{"formula": "PbGe2Te3", "sg": "Cm, no. 8", "case": "under biaxial strain of +1% in the (001) plane", "xc": "PBEsol", "remark": "doubtful", "average ε_∞": 40.13, "mean long-wavelength refractive index": 6.335}
{"formula": "GaTaO4", "sg": "F-43m", "xc": "AM05", "average ε_∞": 2.324, "mean long-wavelength refractive index": 1.524, "refractive index difference n_e − n_o": 0.000}
{"formula": "YIn2GaN4", "sg": "P-42m, no. 111", "case": "with the lattice vectors of YScIn2N4", "xc": "PBEsol", "remark": "doubtful: two programs disagree under PBEsol", "average ε_∞": 8.012, "mean long-wavelength refractive index": 2.830}
{"formula": "Sr5CaGa4As8", "sg": "C2, no. 5", "xc": "PBEsol", "remark": "doubtful", "average ε_∞": 11.35, "mean long-wavelength refractive index": 3.369}
{"formula": "Cs2Pd3Se4", "sg": "Fmmm", "xc": "r2SCAN", "average ε_∞": 6.495, "mean long-wavelength refractive index": 2.549}
{"formula": "Al2Ga2GeSb2Te", "sg": "C2", "xc": "PBEsol", "remark": "doubtful", "average ε_∞": 14.41, "mean long-wavelength refractive index": 3.796}
{"formula": "Zn4InGaO7", "sg": "P63/mmc, no. 194", "case": "under biaxial strain of -2.4% in the (0001) plane", "xc": "PBEsol", "remark": "doubtful", "average ε_∞": 4.754, "mean long-wavelength refractive index": 2.180}
{"formula": "LiCu2VS4", "sg": "P-42m", "xc": "HLE16", "remark": "doubtful", "average ε_∞": 4.274, "mean long-wavelength refractive index": 2.067}
{"formula": "Cd2SiS4", "sg": "I-42m, no. 121", "case": "uniaxially strained by +3% along [100]", "xc": "r2SCAN+D4", "average ε_∞": 4.849, "mean long-wavelength refractive index": 2.202}
{"formula": "NaTaAs2", "sg": "I-42d, no. 122", "xc": "PBEsol", "remark": "doubtful", "average ε_∞": 12.90, "mean long-wavelength refractive index": 3.591}
{"formula": "In6AlP7", "sg": "I-4m2, no. 119", "xc": "PBEsol", "remark": "doubtful", "average ε_∞": 10.81, "κ_l,avg (300 K) [W/m-K]": 29.39, "κ_L perpendicular to c at room temperature [W/m-K]": 34.10, "average lattice thermal conductivity of the isotopically pure crystal at room temperature [W/m-K]": 29.52, "mean long-wavelength refractive index": 3.288}
{"formula": "Ga2Al2As3Sb", "sg": "Fmm2", "xc": "PBEsol", "remark": "doubtful", "average ε_∞": 12.69, "κ_l,avg (300 K) [W/m-K]": 24.09, "average lattice thermal conductivity of the isotopically pure crystal at room temperature [W/m-K]": 24.42, "mean long-wavelength refractive index": 3.562}
{"formula": "CsSnTeS2", "sg": "P1, no. 1", "xc": "PBEsol", "remark": "doubtful", "average ε_∞": 6.079, "mean long-wavelength refractive index": 2.466}
{"formula": "monoclinic RbCN", "sg": "Cc", "xc": "PBEsol", "average ε_∞": 2.106, "mean long-wavelength refractive index": 1.451}
{"formula": "InAlP2", "sg": "R3m, no. 160", "case": "under biaxial strain of +2% in the (11-20) plane", "xc": "r2SCAN+D4", "average ε_∞": 8.467, "mean long-wavelength refractive index": 2.910, "experiment": "InAlP2 (alloy, F-43m): refractive index = 2.9251 (film, at 1735.21 nm, spectroscopic ellipsometry at 1.735 µm)"}
{"formula": "Be2Zn3CdSe4Te2", "sg": "P1, no. 1", "xc": "PBEsol", "average ε_∞": 7.618, "mean long-wavelength refractive index": 2.760}
{"formula": "CaZn2WO6", "sg": "R3, no. 146", "xc": "PBEsol", "average ε_∞": 4.976, "mean long-wavelength refractive index": 2.231, "refractive index difference n_e − n_o": -0.044}
{"formula": "InGa2AlP4", "sg": "P-42m, no. 111", "xc": "r2SCAN", "average ε_∞": 8.922, "mean long-wavelength refractive index": 2.987}
{"formula": "Rb2HfBr4I2", "sg": "C2/m, no. 12", "case": "uniaxially strained by -2.4% along [010]", "xc": "N12", "average ε_∞": 3.488, "mean long-wavelength refractive index": 1.868}
{"formula": "CdZn2S3", "sg": "Cc, no. 9", "xc": "r2SCAN+D4", "average ε_∞": 5.482, "mean long-wavelength refractive index": 2.341}
{"formula": "K2ZrCl2I4", "sg": "C2/m, no. 12", "xc": "PBEsol", "average ε_∞": 4.231, "mean long-wavelength refractive index": 2.057}
{"formula": "RbNaS", "sg": "P4/nmm, no. 129", "xc": "r2SCAN", "average ε_∞": 3.301, "mean long-wavelength refractive index": 1.817, "refractive index difference n_e − n_o": 0.007}
{"formula": "Ba2SrW2O9", "sg": "R-3m, no. 166", "case": "shear strain of +3.38% between the [1-100] and [0001] directions", "xc": "SOGGA11", "average ε_∞": 4.574, "mean long-wavelength refractive index": 2.139}
{"formula": "BaSrZrPdO6", "sg": "F-43m, no. 216", "xc": "PBEsol", "remark": "doubtful", "average ε_∞": 6.602, "mean long-wavelength refractive index": 2.569}